DFT results

## wurtzite AlN co-doped with Ca (16.7% of cation sites) and Zr (16.7% of cation sites), (0001) epitaxial film, -2% biaxial strain, alloy modeled by one Al32Ca8Zr8N48 SQS
DFT (r2SCAN) results
remark: the same calculation in r2SCAN+rVV10 missed its lab check
thickness-mode electromechanical coupling coefficient kt²: 5.3 %

## Al(C2H5)2(CH3O) adsorbed on Al-terminated Al3Ta(110)
rev-vdW-DF2 results
remark: some starts fell apart, so it may be short-lived
shortest Al-Al bond length at the adsorbate/surface interface: 2.65 Å
minimum bond length from adsorbed-species aluminum to surface tantalum: 2.81 Å
minimum bond length from adsorbed-species carbon to surface aluminum: 2.15 Å
minimum bond length from adsorbed-species oxygen to surface aluminum: 1.88 Å
max. Al-C bond length (adsorbate): 2.38 Å
C-C bond length of the adsorbed species: 1.53 Å

## B2SiV5 T2 phase
DFT (r2SCAN) results
a: 5.753 Å
unit cell dimension c: 10.696 Å
expt.: a = 5.81, c = 10.79 Å (diffraction)

## gas-phase reaction CuCp(vtms) → CuCp + SiMe3(vinyl), vtms: vinyltrimethylsilane
CCSD(T)//PBE0-D3(BJ) results
bond-breaking enthalpy at 298 K: 211.2 kJ/mol

## Ru(10-15) with adsorbed cyclo-CH(O)CH2CH2CHCHCH
rev-vdW-DF2 results
net charge of the adsorbed species by Bader analysis: -0.81 e
ΔWF on adsorption, 1.35 nm² per adsorbate: -0.60 eV
highest-frequency harmonic mode of the adsorbate: 3058 cm-1

## ε-hafnium dihydride (space group I4/mmm, tetragonal), r2SCAN-optimized geometry
r2SCAN + Boltzmann transport with a constant relaxation time results
remark: this method missed its lab check on Hall coefficients for a constant mean free path
ordinary Hall coefficient for B ∥ a and ωcτ ≪ 1 at 295 K (RH < 0 for electrons): -5.33 ×10⁻¹⁰ m³/C
ordinary weak-field Hall coefficient at 295 K with the field along the c axis (negative for electron-like carriers): -11.3 ×10⁻¹⁰ m³/C
ordinary Hall coefficient R0 in the weak-field limit at 295 K, averaged over directions (negative for electron-like carriers): -7.30 ×10⁻¹⁰ m³/C

## NH3/Si(111):H, with each top-layer Si bonded to a single H, molecularly adsorbed at 0.87 per nm²
CCSD(T)-corrected RPA+rSE//r2SCAN+rVV10 results
remark: not checked against measurements
adsorption energy E_ads (negative = exothermic): -0.12 eV

## wurtzite AlN with Mg on 12.5% of the cation sites and Hf on 12.5% of the cation sites, with the dopants filling whole columns along c, stress-free, Al36Mg6Hf6N48 cell
hybrid DFT (HSE06) results
low-frequency dielectric constant for E ⊥ c, clamped cell: 8.39
static dielectric tensor component ε33 at fixed strain: 11.88

## wurtzite Al0.75Sc0.25N co-doped with Zn (2.08% of cation sites) and Si (2.08% of cation sites), cell relaxed to zero stress, single Al34Sc12SiZnN48 SQS, all units switched together via the layered hexagonal phase
DFT-LDA results
remark: not checked against measurements
ferroelectric switching barrier: 88.0 meV per formula unit
energy difference between the reversed and initial states at fixed dopant positions: 6.6 meV per formula unit
spontaneous polarisation along c, taken as half the switched charge: 118.1 μC cm⁻²

## the reaction cyclo[CH(SiCl)CHCHCHCH]* → cyclo[CH(Si)CHCHCHCH]* + Cl* on Si-terminated NiSi2(111)
harmonic transition-state theory on RPBE//rev-vdW-DF2 results
base-10 logarithm of the forward reaction rate constant in s⁻¹ at 200 °C: 6.7
base-10 logarithm of the forward reaction rate constant in s⁻¹ at 300 °C: 7.7
base-10 logarithm of the forward reaction rate constant in s⁻¹ at 400 °C: 8.5
log10 of the reverse rate constant in s⁻¹ at 300 °C, per site at unit coverages: 6.7

## Kr–Ba pair (neutral atoms, isolated), lowest state found, E_int/Vnn, with Vnn the nuclear repulsion energy
scalar-relativistic r2SCAN results
remark: not checked against measurements
screening function φ(3.75 Å): 1.31e-05
screening function φ(4 Å): 1.04e-05

## amorphous InGaZnO4 of low density (4.75 g/cm³), O atom (bonded to 2 Ga and 1 Zn; 2.89 Å from the defect) at an O vacancy holding two H (charge 0; as two H on metals; the missing O was bonded to 1 In, 1 Ga and 1 Zn; nearest metals Ga at 2.0 Å, Zn at 2.2 Å, In at 2.2 Å, Ga at 3.0 Å and Zn at 3.7 Å)
LAK on r2SCAN geometries results
remark: such values missed their lab check; a learned potential made the glass
electric quadrupole coupling constant C_Q of the O-17 nucleus: 4.50 MHz

## a-HfO2 on monolayer WS2, model's 54 O atoms bonded to three Hf in the amorphous HfO2 in a stack
PBEsol on HSE06+D3(BJ) geometries results
remark: atoms' shifts narrowly missed their lab check; one small model of the interface
avg. initial-state O 1s CLS vs. mean BE in the a-HfO2 interior: -0.11 eV
initial-state O 1s XPS shift (minimum, referenced to the average peak position inside the amorphous HfO2 film): -0.62 eV
maximum O 1s binding-energy shift in the initial-state approximation, referenced to the mean in the amorphous HfO2 interior: 0.33 eV

## ferroelectric orthorhombic hafnia, C_O center, lowest-energy configuration for each charge state
hybrid DFT (HSE06) results
remark: the supercell may bias an open shell's anisotropy; a charge isn't stable at this strain; not checked against measurements
CTL (-1/-2) referenced to the valence band edge, cell volume changed hydrostatically by +1.5%: 3.034 eV
CTL (-1/-2) referenced to the valence band edge, +2% in-plane biaxial strain on (001): 3.189 eV

## Si_Hf in TiN(111)/o-Hf0.5Zr0.5O2/TiN(111) (O excess of 5.6 nm⁻²), 2.0 Å off the electrode's outermost plane at interface 1, site: 7 O, 6.3×10¹³ per cm²
LAK results
remark: one site in one model; the defect moves or rebonds away from this site
electrons donated by the defect to the electrode (Bader): -0.70
qB(Si), the net Bader charge: 0.72 e

## AlH2F adsorbate on the Al/Ir-terminated IrAl(110) facet
optB88-vdW//rev-vdW-DF2 results
remark: the same calculation in rev-vdW-DF2 missed its lab check; a bond is so stretched that an adsorbate may be little more than its pieces
E_ads (negative if bound): -3.31 eV
formation energy with Al(s), HF(g) and H2(g) as reference states: -3.98 eV